Computed values

Formula  Space group  Case  Method  Mean atomic volume [Å³/atom]  experiment
HfTa3NbC5  #44  (001) biaxial strain, ε = +0.75%  GGA-PBE  12  -
BeZnS2  #156  -  GGA-PBE  17  -
cubic perovskite BaTiO3  -  -  revPBE  13  volume 13.14 Å³/atom (298 K, diffraction)
NbHf3O8  #21  uniaxial strain ε = +2.4% along [100]  GGA-PBEsol  14  -
Ca2ZrSnO6  #87  -  SevenNet-0 (machine-learned potential)  13  -
WP  #187  -  LDA  14  WP (Pnma): volume 14.39 Å³/atom (diffraction)
BaPbTiSnO6  #40  -  SevenNet-l3i5 (machine-learned potential)  16  -
ordered W0.25Mo0.75N  #164  uniaxial strain ε = -0.75% along [0001]  r²SCAN  10  -
NiAs-type TiS  -  (0001) biaxial strain, ε = +2.25%  GGA-PBEsol  15  unstrained TiS (P63/mmc): volume 15.18 Å³/atom (diffraction)
CaIn2  #194  (0001) biaxial strain, ε = -2.4%  r²SCAN  26  -
LaErPAs  #160  uniaxial strain ε = +1.5% along [0001]  SevenNet-0 (machine-learned potential)  26  -
marcasite-type RuTe2  #58  -  TPSS  23  volume 22.66 Å³/atom (diffraction)
SnSi4C3Ge2  R3m  at 8 GPa  GFN1-xTB (tight binding)  15  -
TiPtTe4  #10  under 4 GPa pressure  LDA  24  -
HfAl  P-6m2  -  MACE-MPA-0 (machine-learned potential)  19  -
NiSBr  #59  -  LDA  19  -
Sn2ZrTiO6  #123  -  SevenNet-0 (machine-learned potential)  14  -
Mn5In3O14  #157  -  PBE+U  14  -
GaAlAsSb  #156  uniaxial strain ε = +1% along [1-100]  GGA-PBE  27  -
VMoN2  #164  (0001) biaxial strain, ε = -2.4%  MACE-MPA-0 (machine-learned potential)  9  -
Pb2HfSnO6  Pmm2  -2% biaxial strain in the (010) plane  GGA-PBE  14  -
Se  Pm-3m  -  r2SCAN+rVV10  22  Se (P21/c): volume 30.28 Å³/atom (diffraction)
YInSi2O7  #5  -  rSCAN  12  -
SnGe  P63/mmc  -  PET-OMAD-S (machine-learned potential)  24  -